- HfZr7C4O (R3m): MACE-MPA-0 (machine-learned potential) shear modulus (Hill average) 80.14 GPa, Young's modulus (Hill average) 204.4 GPa, elastic constant C11 282.9 GPa, elastic constant C12 99.72 GPa, elastic constant C13 83.15 GPa, elastic constant C33 267.9 GPa
- In2BiAs (indium bismuth arsenide) (P-4m2): PBEsol+D3 volume 32 Å³/atom
- Re-Ni compound Re5Ni (P4/mmm): PET-OMat-S (machine-learned potential) (remark: without LO-TO splitting) top optical phonon 217 cm-1
- Ta-Pt compound TaPt7 (I4/mmm): DFT-r2SCAN (remark: doubtful) density of states within about 0.2 eV of the Fermi level 0.794 states/eV per atom
- Au8Ag2InGa (C2/m), C2/m order: DFT-HSE06 density of states within about 0.4 eV of the Fermi level 0.247 states/eV per atom
- Y-Ti-Ru compound YTi2Ru3 (P4/mmm): MACE-MPA-0 (machine-learned potential) volume 16 Å³/atom
- YPt2Ge2 (yttrium platinum germanide) (P4/nmm), 12 GPa: HISS+SOC theoretical band gap 0.0 eV
- PtNb2Te6 (platinum niobium telluride) (C2/m): DFT-r2SCAN density of states within about 0.2 eV of the Fermi level 0.492 states/eV per atom
- Nb4MoGe3 (I4/mcm): r2SCAN+SOC volume 16 Å³/atom
- wolframite-type magnesium tungstate (P2/c), +1% equibiaxial strain in (001): DFT-HSE06 theoretical smallest direct gap 4.952 eV, hole mass (harmonic mean over directions) 2.403 m_e, energy relative to the unstrained cell 1.463 meV/atom, mean in-plane stress, positive in tension 2.503 GPa; vs experiment: unstrained MgWO4 (P2/c): band gap = 4.95 eV (77 K, excitation threshold of thermally stimulated luminescence)
- Ta-Nb-Mo-Co compound TaNb2MoCo8 (P3m1): MACE-MPA-0 (machine-learned potential) volume 13 Å³/atom
- Cr8Ru (I4/mmm), +3% biaxial strain in the (001) plane, other dimensions held: DFT-r2SCAN mean distance to the nearest neighbour 2.454 Å, shortest distance from Ru to its first shell of neighbours 2.585 Å, longest distance from Ru to its first shell of neighbours 2.955 Å
- Ti2FeRuCo2Al2 (P-4m2): SevenNet-l3i5 (machine-learned potential) bulk modulus 210 GPa
- zinc aluminate spinel, +2.4% equibiaxial strain in (111): GLLB-SC hole mass (harmonic mean over directions) 0.989 m_e
- Ni2CoPb (F-43m): SevenNet-0 (machine-learned potential) volume 14 Å³/atom
- L12 titanium trialuminide (Pm-3m), +0.75% equibiaxial strain in (001): rSCAN volume 16 Å³/atom
- C4O2Se4 (P21/c), -0.75% biaxial strain in the (010) plane: rVV10 volume 19 Å³/atom
- C2H2N2S2 (Pbca), at 1.5 GPa: evGW0@r2SCAN theoretical band gap 5.1 eV
- Mg-Y-Cu-Au compound Mg3Y2CuAu (C2), chemically ordered, C2: DFT-r2SCAN energy of formation -0.3 eV/atom
- C2H4S2 (Pna21), at 1.5 GPa: HISS theoretical smallest direct gap 3.647 eV
- Ge2Sn3S2Se8 (P3m1): SevenNet-l3i5+D3(BJ) (machine-learned potential) energy of formation -0.3 eV/atom
- Na2FeGeS4 (C2), parallel spins: DFT-PBEsol lattice constant a 8.933 Å, lattice constant b 8.958 Å, lattice constant c 6.316 Å, density 2.813 g/cm³, mean distance to the nearest neighbour 2.384 Å
- Hf-Co compound HfCo8 (I4/mmm), NM calculation: DFT-PBEsol theoretical band gap 0.0 eV
- Pd2CoNiGe2 (palladium cobalt nickel germanide) (P-4m2): MACE-MPA-0 (machine-learned potential) volume 14 Å³/atom